Computed values

With r²SCAN, we obtain for Li2BaTiSe4 [I-42m, no. 121] a cell volume per atom of 26.3 A^3/atom.

When NH4F (P63mc) is measured, the volume is 10.17 Å³/atom (diffraction). Calculations on NH4F-I with r²SCAN+D3 yield a cell volume per atom of 10.0 A^3/atom.

Calculations on TlBi2 [Cmmm, no. 65] with r²SCAN yield a cell volume per atom of 32.0 A^3/atom.

Calculations on Ga2Sb2Te5 [R3m, no. 160] with r²SCAN+rVV10 yield a cell volume per atom of 32.1 A^3/atom.

With r²SCAN+rVV10, we obtain for LuB2C [Pbam, no. 55] a cell volume per atom of 10.0 A^3/atom.

Calculations on Zn2I3Cl [P2221, no. 17] with r²SCAN+rVV10 yield a cell volume per atom of 34.0 A^3/atom.

With r²SCAN, we obtain for Tm4RhHg3 [Im-3m] a cell volume per atom of 22.7 A^3/atom.

Calculations on NaAgBr2 [P4/mmm, no. 123] with r²SCAN yield a cell volume per atom of 25.0 A^3/atom.

In the lab, ICl (P21/c) shows a volume of 35.72 Å³/atom (diffraction). Calculations on ICl [Aem2, no. 39] with r²SCAN+D4 yield a cell volume per atom of 34.9 A^3/atom.

Calculations on Li2TbGa [Fm-3m] with GGA-PBEsol yield a cell volume per atom of 17.4 A^3/atom.

With GGA-PBE, we obtain for MnPt2 [Immm, no. 71] a cell volume per atom of 15.0 A^3/atom.

Calculations on BaPt3P [P4mm] with GGA-PBEsol yield a cell volume per atom of 18.9 A^3/atom.

Calculations on KBaAu2Sb2 [P-3m1, no. 164] with r²SCAN+rVV10 yield a cell volume per atom of 31.1 A^3/atom.

With r²SCAN+rVV10, we obtain for YbTh [P4/mmm] a cell volume per atom of 30.7 A^3/atom.

With r²SCAN, we obtain for LiNiAl2 [Fm-3m, no. 225] a cell volume per atom of 12.4 A^3/atom.

With HSE, we obtain for YCuTe2 [P3m1, no. 156] a cell volume per atom of 28.6 A^3/atom.

Calculations on BaF [P4/nmm, no. 129] with vdW-DF3-opt2 yield a cell volume per atom of 33.4 A^3/atom.

With r²SCAN+rVV10, we obtain for LiAgRa2F6 [Fm-3m, no. 225] a cell volume per atom of 15.1 A^3/atom.

Measurements on SbSI (Pnma) find a volume of 29.49 Å³/atom (diffraction). With HSE06+D3, we obtain for SbSI [Pnma, no. 62] a cell volume per atom of 27.8 A^3/atom.

With HSE, we obtain for NaBeP [P63/mmc, no. 194] a cell volume per atom of 17.1 A^3/atom.

Experimentally, Bi2GeTe4 (R-3m) has a volume of 29.61 Å³/atom (diffraction). Calculations on Bi2GeTe4 [R-3m, no. 166] with r²SCAN+rVV10 yield a cell volume per atom of 32.8 A^3/atom.

With r²SCAN+rVV10, we obtain for ThCN [C2/m, no. 12] a cell volume per atom of 16.7 A^3/atom.

With r²SCAN, we obtain for LiUSiO5 [P21/c] a cell volume per atom of 13.9 A^3/atom.

As measured, CsBeF3 (Pnma) has a volume of 18.54 Å³/atom (diffraction). With r²SCAN, we obtain for CsBeF3 [Pm-3m, no. 221] a cell volume per atom of 12.8 A^3/atom.